{"formula": "post-perovskite Fe2O3", "sg": "Cmcm", "case": "-1.6% biaxial strain in the (001) plane", "xc": "r2SCAN", "mean atomic volume [Å³ per atom]": 9.5, "measured": "unstrained Fe2O3 (R-3c): volume 10.06 Å³/atom (diffraction)"}
{"formula": "Mn2Sn", "sg": "P-62m", "case": "spins alternating (0001) planes", "xc": "MGGAC", "density of electronic states g(E) within roughly 0.2 eV on either side of the Fermi level [states/eV per atom]": 0.533, "DOS spin polarization near E_F [%]": 10.82, "largest single-site spin moment (m_max) [μ_B]": 3.799}
{"formula": "Si", "sg": "R-3m", "xc": "SOGGA", "density of electronic states g(E) within roughly 0.2 eV on either side of the Fermi level [states/eV per atom]": 0.420}
{"formula": "RbAsF4", "sg": "C2", "xc": "OFR2", "remark": "doubtful: it includes the strain energy of another functional's geometry", "formation energy per atom [eV atom⁻¹]": -2.35}
{"formula": "HoGa2", "sg": "Fd-3m", "case": "on the lattice of HoAl2", "xc": "r2SCAN", "remark": "doubtful: the cells may be in different spin or electronic states, so their differences needn't come from the stated change", "density of electronic states g(E) within roughly 0.2 eV on either side of the Fermi level [states/eV per atom]": 5.503, "DOS spin polarization near E_F [%]": -90.41, "largest single-site spin moment (m_max) [μ_B]": 3.614, "measured": "unstrained HoGa2 (P6/mmm): ordered moment 9.5 μB (for Ho, 4.2 K)"}
{"formula": "Ag3NbSe2Te2", "sg": "Fmm2", "case": "on the lattice of K3NbSe2Te2", "xc": "HISS", "remark": "doubtful", "average electron effective mass [m0]": 1.16}
{"formula": "CuH", "sg": "P63mc", "xc": "PBEsol+D3", "m_h* (harmonic average over directions) [m0]": 0.449}
{"formula": "TaAs2", "sg": "C2/m", "case": "+1.5% shear strain between [010] and [001]", "xc": "HSE06", "calculated energy gap [eV]": 0.00}